r2SCAN, Reuss's bound at 300 K gives CeRhIn5 [P4/mmm] a B0 of 70 GPa. When it is measured, the bulk modulus is 78.2 GPa (tetragonal HoCoGa5 type, powder, 10 K, high-pressure x-ray diffraction).

r2SCAN0 gives H3PO4 [P2_1/c] a lattice parameter a of 5.750 angstrom, a cell parameter along the b axis of 4.775 angstrom, a length of lattice vector c of 11.683 angstrom and a ∠(a, c) of 95.89 deg.